Compound	Symmetry	Case	Functional	Calculated minimum direct energy gap [eV]	measured
willemite-II Si₃N₄	-	-	r²SCAN+rVV10	4.885	Si3N4 (γ, spinel, Fd-3m): band gap 5.05 eV (direct)
BaZrO3	Pm-3m	on the lattice of BaTiO3	DFT (r2SCAN)	4.042	unstrained BaZrO3 (cubic perovskite, Pm-3m): smallest direct gap 4.86 eV (UV-visible transmittance)